According to r²SCAN, Zn₂HgCdS₄(112̄0) (space group P3m1) (slab thickness = 5.9 Å) (remark: doubtful: it includes the strain energy of another functional's geometry) has a γ_surf of 0.37 J/m^2. At the PBEsol level, the (110) surface of ZrTaC2 (space group P4/mmm) (4.6 Å film) shows a near-Fermi-level density of states (DOS, window half-width ≈ 0.2 eV) of 0.323 states/eV per atom. At the PBEsol level, a neutral Hf-on-Si antisite (site 2 of 2) in HfZrSi2O8 (space group I-4m2) (36-atom cell) shows an average nearest-neighbor outward relaxation at the defect site of 0.232 Å and a maximum displacement of a host atom from its unrelaxed position of 0.255 Å. In the lab, bulk NaNO2 (Imm2) shows an optical gap of 3.14 eV (293.15 K, optical absorption edge). At the HSE06@PBE level, NaNO₂(110) (space group Imm2) (slab thickness = 15.2 Å) shows a theoretical minimum direct band gap of 4.416 eV. At the PBE level, a Ta_Zr center in Rh₃MoZr₂ (space group R3̄m) (biaxial ε∥ = -1.5% in (0001) ({111} in cubic indices), 1/8 substitution) shows a near-Fermi-level density of states (DOS, window half-width ≈ 0.4 eV) of 0.921 states/eV per atom. At the PET-OMat-S+D3(BJ) (machine-learned potential) level, Ga₂TeSe (space group P3m1) shows a wavenumber of the lowest-lying optical phonon at the Brillouin zone centre (negative if imaginary) of 19.71 cm-1. At the PBE level, BiNaSSe(112̄0) (space group R3m) (slab thickness = 4.1 Å) (remark: doubtful: it includes the strain energy of another functional's geometry) shows a γ_surf of 0.23 J/m^2. At the LDA level, a two-dimensional (2D) nanosheet of AuI (space group P4₂/ncm) (2-layer-thick film) shows an electron affinity (EA) of 3.53 eV. At the PBEsol level, Sn substituting for Mo (site 1 of 2) in WMo3Se8 (space group P-6m2) (1 in 9) shows a maximum spin magnetic moment on a single atom of 0.000 Bohr magnetons. According to r²SCAN, a Li_Pb center (site 2 of 2) in Pb₃SSe₂ (space group C2/m) (1 of 15 replaced) has a theoretical max. energy gap near EF of 0.792 eV and a theoretical HOMO-LUMO gap of 0.000 eV. At the PBEsol level, Sc₄YN₅ (space group C2/m) shows a volume of 11.8 Å^3/atom. According to PBEsol, In₃TeSeS(112̄0) (space group P3m1) (slab thickness = 6.2 Å) has a γ_surf of 0.32 J/m^2. Experiment gives bulk Co (A1, Fm-3m) a band gap of 0 eV (metallic, no gap). At the PBEsol level, the (001) surface of Co (space group Fm-3m) (14.0 Å film) shows a theoretical band gap of 0.00 eV. According to PET-MAD-S 1.6 (machine-learned potential), TiSi(010) (space group Cmmm) (slab thickness = 4.1 Å) has a γ_surf of 1.25 J/m^2. According to WC, PtCrTe₂(112̄0) (space group P3̄m1) (slab thickness = 8.3 Å) has a near-Fermi-level density of states (DOS, window half-width ≈ 0.2 eV) of 0.737 states/eV per atom and a maximum spin magnetic moment on a single atom of 3.521 Bohr magnetons. At the revPBE+D3(BJ) level, the (11-20) surface of In2PSb (space group R3m) (8.9 Å film) shows a theoretical band gap of 0.90 eV. According to PBEsol, Al₈In₂P₅Sb₄As (space group Cm) has a volume of 25.3 Å^3/atom. According to PBE, TiZr₂HfTe₈ (space group P2/m) (remark: doubtful: it includes the strain energy of another functional's geometry) has a ΔH_mix relative to Hf₃TiTe₈ (P2/m) and Zr₃TiTe₈ (P2/m) of 0.787 meV per atom. According to LDA, a Sb_Mo center in MoTaS₂Se₂ (space group P6̄m2) (1 of 4 replaced) (remark: doubtful) has a near-Fermi-level density of states (DOS, window half-width ≈ 0.4 eV) of 0.536 states/eV per atom. According to PBEsol, KF(110) (space group Fm3̄m) (slab thickness = 7.5 Å) has a mean NN distance of 2.538 Å, a distance between the top and bottom atomic planes of the slab of 5.490 Å and a shortest interatomic distance of 2.538 Å. Experiment gives bulk GeI2 (P-3m1) a band gap of 2.59 eV (optical measurement). According to rev-vdW-DF2, a two-dimensional (2D) nanosheet of CdI2-type GeI₂ (space group P3̄m1) (2-layer-thick film) has a theoretical band gap of 2.01 eV. According to LDA, Cu3Au-type Cu₃Pd has a near-Fermi-level density of states (DOS, window half-width ≈ 0.2 eV) of 0.343 states/eV per atom and a mean magnitude of the group velocity on the Fermi surface of 6.606 10⁵ m/s. At the PBEsol level, W2Co3Ir (space group R-3m) shows a crystallographic density Dx of 16.25 g/cm3, a mean NN distance of 2.480 Å, an a-axis length of 4.660 Å, a cell length c of 12.01 Å, a mean Co–neighbor distance (6 nearest neighbors) of 2.357 Å and a mean Ir–neighbor distance (6 nearest neighbors) of 2.412 Å. According to PET-OMat-S (machine-learned potential), Ga₂Sc₃N₅ (space group I4/mmm) has a formation enthalpy of -1.14 eV atom⁻¹.